When AsBrCdHg (#26) is calculated with hybrid DFT (HSE06), the calculated lowest direct bandgap is 2.17 eV.
We ran hybrid DFT (HSE06) on AlB2GaO6 (#148) and found that its calculated lowest direct bandgap is 7.06 eV and its calculated electronic band gap Eg with SOC included is 7.05 eV.
When Al2BeGeN4 (#31) is calculated with hybrid DFT (HSE06), the calculated lowest direct bandgap is 5.23 eV.
When Cu2HfMgO4 (#10) is calculated with hybrid DFT (HSE06), the calculated lowest direct bandgap is 3.40 eV and the calculated electronic band gap Eg with SOC included is 3.39 eV.
When AgMoOF5 (P-1) is calculated with hybrid DFT (HSE06), the calculated lowest direct bandgap is 2.83 eV.
We ran hybrid DFT (HSE06) on orthorhombic MgN2Si and found that its calculated lowest direct bandgap is 6.01 eV. When MgN2Si (Pna21) is measured, the smallest direct gap is 6.35 eV (film, optical transmittance).
We ran hybrid DFT (HSE06) on BaPo (P63/mmc) and found that its calculated lowest direct bandgap is 2.57 eV.
We ran hybrid DFT (HSE06) on O12Sc4Zr3 (#2) and found that its calculated lowest direct bandgap is 5.87 eV and its calculated electronic band gap Eg with SOC included is 5.82 eV.
When HgBr2 (P-3m1) is calculated with hybrid DFT (HSE06), the calculated lowest direct bandgap is 2.82 eV. When HgBr2 (Cmc21) is measured, the band gap is 3.5 eV (end member of Hg(Br,I)2 series).
When N2NbY (#160) is calculated with hybrid DFT (HSE06), the calculated lowest direct bandgap is 1.02 eV.
When P2Rh2SiTe (#4) is calculated with HSEsol, the calculated lowest direct bandgap is 1.16 eV, the calculated electronic band gap Eg with SOC included is 1.05 eV, the theoretical density is 7.07 g/cm³ and the decomposition energy ΔEd (compound minus competing phases) is 120 meV/atom.
When wurtzite LiF (P63mc) is calculated with r2SCANh, the calculated lowest direct bandgap is 9.68 eV, the theoretical density is 2.21 g/cm³ and the decomposition energy ΔEd (compound minus competing phases) is 32 meV/atom. Measurements on LiF (Fm-3m) find a band gap of 13.7 eV (single crystal, direct). Measurements on LiF (cubic, Fm-3m) find a density of 2.64 g/cm³ (298 K).
We ran hybrid DFT (HSE06) on MgO4Sb2 (#135) and found that its calculated lowest direct bandgap is 3.34 eV.
When Cl6Cs2MgSn (#225) is calculated with hybrid DFT (HSE06), the calculated lowest direct bandgap is 4.25 eV.
When O7Sc3Ta (#12) is calculated with hybrid DFT (HSE06), the calculated lowest direct bandgap is 4.75 eV.
We ran hybrid DFT (HSE06) on VWReS6 (P63/m) and found that its calculated lowest direct bandgap is 1.32 eV and its calculated electronic band gap Eg with SOC included is 1.28 eV.
When Ba4Bi2S (#55) is calculated with hybrid DFT (HSE06), the calculated lowest direct bandgap is 0.60 eV.
When Be3S2Se (#9) is calculated with hybrid DFT (HSE06), the calculated lowest direct bandgap is 4.01 eV, the calculated electronic band gap Eg with SOC included is 3.69 eV, the theoretical density is 3.11 g/cm³ and the decomposition energy ΔEd (compound minus competing phases) is 10 meV/atom.
When CoS2Zn (#26) is calculated with hybrid DFT (HSE06), the calculated lowest direct bandgap is 3.35 eV.
We ran hybrid DFT (HSE06) on AlGe2LaO9Sr2 (#15) and found that its calculated lowest direct bandgap is 5.22 eV.
We ran hybrid DFT (HSE06) on Cl2Hf (#194) and found that its calculated lowest direct bandgap is 2.22 eV.
When Ba2CaSb2 (I-42d) is calculated with hybrid DFT (HSE06), the calculated lowest direct bandgap is 0.74 eV.
When ZrSnO4 (Pca21) is calculated with hybrid DFT (HSE06), the calculated lowest direct bandgap is 4.66 eV.
We ran hybrid DFT (HSE06) on La10S10Se9 (#81) and found that its calculated lowest direct bandgap is 0.72 eV.
We ran hybrid DFT (HSE06) on SrCa2Co3N3 (P42/mmc) and found that its calculated lowest direct bandgap is 0.68 eV.
When stannite-type CuGaSe4Zn2 is calculated with hybrid DFT (HSE06), the calculated lowest direct bandgap is 1.80 eV.
We ran r2SCAN+U on CuF2O2Sr2 (#139) and found that its calculated lowest direct bandgap is 1.67 eV.
We ran hybrid DFT (HSE06) on Ca3O8P2 (#166) and found that its calculated lowest direct bandgap is 7.48 eV.
When HP-Bi2O3 (P31c) is calculated with DFT (r2SCAN), the calculated lowest direct bandgap is 2.11 eV. In the lab, Bi2O3 (β, tetragonal, P-421c) shows a band gap of 2.58 eV.
We ran hybrid DFT (HSE06) on MoO8V2 (#35) and found that its calculated lowest direct bandgap is 2.61 eV.
We ran hybrid DFT (HSE06) on O4SnTi (#113) and found that its calculated lowest direct bandgap is 3.53 eV, its theoretical density is 5.72 g/cm³ and its decomposition energy ΔEd (compound minus competing phases) is 52 meV/atom.
We ran hybrid DFT (HSE06) on Lu3AlO6 (Ia-3) and found that its calculated lowest direct bandgap is 3.84 eV.